First-principles data

- In3GaAs3P (Amm2): PBE+D3(BJ) theoretical band gap 0.00 eV
- Pb3SSeTe (I4mm), (110) surface, 9.3 Å film: HSE06@PBE theoretical band gap 1.11 eV
- gallium(II) sulfide (R3m), two-dimensional crystal, thickness 1 layer: PBE0@PBE theoretical band gap 4.02 eV [observed: GaS (3-layer polytype, R3m): band gap 2.53 eV (nanostructure, optical)]
- NbMoSe4, two-dimensional crystal: DFT (r2SCAN) (remark: doubtful: a reported test of magnetic order or of stability may not show what is said of it) theoretical band gap 0.00 eV